First-principles data

| Crystal | Space group | experimental value | Theory | Net moment [μB/atom] |
|---|---|---|---|---|
| spinel FeCr2S4 | Fd-3m | net moment = 0.269 μB/atom (at 4.2 K, by magnetometry, on a single crystal) | HSEsol | 0.29 |